We ran vdW-DF-C09 on hexagonal boron nitride (BN) (space group P6_3/mmc) and found that its mean electron mass is 0.54 m_e.
When orthorhombic Pt2GeSi (space group Pmn2_1) (+0.75% uniaxial deformation along [010]) is calculated with PET-OMat-S (machine-learned potential), the volume is 16 Å³/atom.
We ran HSE06 on tetragonal FeTiBa2O6 (space group P4/mmm) and found that its net moment is 0.4 μB/atom.
When trigonal Mg2AsI (space group P3m1) ((10-10) biaxial strain, ε = -2.25%) is calculated with PBE, the calculated smallest direct gap is 1.583 eV.
When cubic Sn3Si5 (space group P-43m) is calculated with PBE, the energy of formation is 0.1 eV/atom.
When hexagonal germania (GeO2) (space group P6_3/mmc) is calculated with PBEsol, the calculated band gap is 2.9 eV. Experiment gives GeO2 (rutile, P42/mnm) an optical gap of 5.35 eV (direct-allowed transition).
We ran LAK on orthorhombic AlInSc2N4 (space group Cmmm) and found that its volume is 11 Å³/atom.
We ran GFN1-xTB (tight binding) on PbSe (space group Cmcm) (at 1 GPa) (remark: doubtful: it relaxed to a cell whose proportions differ from the given one's by over 8%) and found that its volume is 25 Å³/atom. When PbSe (Fm-3m) at ambient pressure is measured, the volume is 28.71 Å³/atom (diffraction).